DFT results

DFT (PBEsol) run on ordered In0.6Ga0.4P0.4Sb0.6 [C2] finished: θD from the mean sound velocity = 254.0 K
DFT (PBEsol) run on Co1 Ge1 Ti1 [P-62m], +1.2% equibiaxial strain in (0001) finished: spin polarization near the Fermi level = 12.23 %, highest spin magnetic moment among all atomic sites = 0.324 Bohr magnetons, E_strain = 2.380 meV/atom, mean in-plane stress (negative in compression) = 2.324 GPa
rVV10 run on F2 O1 Sn2 [C2/m] finished: volume = 18.9 Å3/atom; vs lab value: volume 18.87 Å³/atom (diffraction)
DFT (r2SCAN) run on Ga1 O1 Ti2 [R3m] finished: E_form = -1.59 eV per atom